First-principles data

bcc Ba
functional: PBEsol
volume per atom: 58.6 Å³ per atom
observed: volume 63.44 Å³/atom (300 K, diffraction)

orthorhombic Ta2O5 (Pbam)
functional: SevenNet-0 (machine-learned potential)
volume per atom: 18.0 Å³ per atom
observed: Ta2O5 (Pmmm): volume 12.73 Å³/atom (diffraction)

CaTi2SnO6 (Fm-3m)
functional: PBEsol
volume per atom: 11.6 Å³ per atom

orthorhombic IrPtGe2 (Pmc21), (001) plane strained biaxially by -1.6%
functional: PET-OMat-S (machine-learned potential)
volume per atom: 16.1 Å³ per atom

tetragonal ordered MgSe0.5S0.5 (P-4m2)
functional: r2SCAN+rVV10
volume per atom: 24.1 Å³ per atom

W2TeO9 (P4/mmm), -2% biaxial strain in the (001) plane
functional: PBEsol
volume per atom: 13.1 Å³ per atom

monoclinic Co2PtPdO4 (C2/m)
functional: PBEsol
volume per atom: 10.1 Å³ per atom

trigonal NaAsSeTe (P3m1)
functional: PET-OMat-S (machine-learned potential)
volume per atom: 34.7 Å³ per atom

orthorhombic Ni2Fe (Cmmm), (100) plane strained biaxially by -0.75%
functional: PET-OMat-S (machine-learned potential)
volume per atom: 11.0 Å³ per atom

cubic Hf2CaBaO6 (Fm-3m)
functional: SevenNet-0 (machine-learned potential)
volume per atom: 14.3 Å³ per atom

cubic TiO2 (Fd-3m)
functional: PET-MAD-S 1.6 (machine-learned potential)
volume per atom: 24.2 Å³ per atom
observed: TiO2 (P42/mnm): volume 10.38 Å³/atom (diffraction)

AlTi4N3 MAX phase, (0001) plane strained biaxially by +1%
functional: GFN1-xTB (tight binding)
volume per atom: 10.4 Å³ per atom
observed: unstrained AlTi4N3 (P63/mmc): volume 11.33 Å³/atom (diffraction)

monoclinic Ta2ZrN3 (C2/m), at 5 GPa
functional: PBE
volume per atom: 11.0 Å³ per atom

orthorhombic SiO2 (C2221)
functional: r²SCAN
volume per atom: 14.9 Å³ per atom
observed: volume 15.08 Å³/atom (diffraction)

hexagonal WHfN2 (P-6m2), (0001) plane strained biaxially by +1.2%
functional: r²SCAN
volume per atom: 10.9 Å³ per atom

HfO2 (C2/m), +1.6% biaxial strain in the (100) plane
functional: vdW-DF2
volume per atom: 15.6 Å³ per atom
observed: unstrained HfO2 (P21/c): volume 11.53 Å³/atom (diffraction)